Computed values

tetragonal Ba4Sr2ZrO8 (I4/mmm) by SevenNet-0 (machine-learned potential) → shear modulus (Hill average) 37.30 GPa, Young's modulus (Hill average) 96.33 GPa, highest zone-centre vibration of the computed cell 528.3 cm⁻¹, energy of mixing from Sr6ZrO8 and Ba6ZrO8 in the Fm-3m structure 33.93 meV/atom, Poisson's ratio (Hill average) 0.291, longitudinal speed of sound in a polycrystal 4.958 km/s
monoclinic Mg2Al3GaO8 (Cm) by DFT-PBEsol → static permittivity 16.7
trigonal CsScS2 (P-3m1) by SCAN → computed smallest direct gap 2.442 eV
tetragonal YRu2GeP (I4mm) by AM05 → computed band gap 0.00 eV
rhombohedral NiPtF6 (R-3) by optPBE-vdW → largest spin moment on one atom 1.629 μB
orthorhombic ScAl3AsS3 (Immm) by DFT (LDA) → energy of formation -0.92 eV/atom
tetragonal Na2WO4 (I-42m) by HSE06+BSE → binding energy of the lowest direct exciton 3.194 eV, energy of the lowest bright exciton 3.709 eV, refractive index at 589 nm with excitons 1.635; vs experimental value: Na2WO4 (Fd-3m): refractive index = 1.679 (powder, at 589 nm, grain immersion)
tetragonal MnFe2Co3 (P4/mmm) by r²SCAN+rVV10 → net moment 2.33 μB/atom
hexagonal RbZnAs (P63/mmc), cell parameters taken from KZnAs by DFT (LDA) → computed band gap 0.62 eV
monoclinic AlSeF (C2/m) by r²SCAN+D3(BJ) (remark: doubtful) → lattice constant a 12.76 Å
rhombohedral CaAl2As2 (R-3m) by DFT-r2SCAN → computed smallest direct gap 1.438 eV
ZrRuZn2 (P4/mmm) by DFT-HSE06 → computed band gap 0.00 eV
monoclinic Al3Ga2Sb2As3 (Cm), (001) plane strained biaxially by +0.5% by DFT-PBEsol → volume 25.2 Å³/atom
trigonal CsRhSe2 (P-3m1) by DFT-r2SCAN → mean electron mass 0.41 m_e
orthorhombic Cs2PtCl2Br2 (Pmm2), (001) plane strained biaxially by -3% by DFT-HSE06 (remark: without LO-TO splitting) → top optical phonon 309 cm-1
orthorhombic PbTiO3 (Imma) by SCAN+rVV10 → energy of formation -2.52 eV/atom; vs experimental value: PbTiO3 (distorted CaTiO3 type, P4mm): formation enthalpy = -286.5 kcal/mol (298 K)
monoclinic Ga2Al2Bi3Sb (C2) by DFT-r2SCAN → energy of formation -0.07 eV/atom
LiNbO3-type ZnSnO3 (R3c) by DFT-HSE06 → energy of formation -1.62 eV/atom
Sr6Se3TeS2 (C2/m), on the lattice of Ba6Se3TeS2 by PET-OMAD-S (machine-learned potential) → lowest optical phonon at the zone centre (negative if imaginary) 23.80 cm⁻¹
tetragonal LaY4 (I4/m) by vdW-DF3-opt2 → computed band gap 0.00 eV
rhombohedral Ga7Sb5As2 (R3m), external pressure of 1 GPa by DFT-r2SCAN (remark: without LO-TO splitting) → top optical phonon 260 cm-1
trigonal Al6P2AsSb3 (P3m1), (11-20) plane strained biaxially by -3% by optB88-vdW → volume 24.7 Å³/atom
TaP (I41md), -0.8% biaxial strain in the (001) plane by DFT-HSE06 → computed band gap 0.00 eV; vs experimental value: unstrained TaP (I41md): band gap = 0 eV (metallic, no gap)
cubic Cs2LiSb (F-43m) by DFT-HSE06 → mean electron mass 0.17 m_e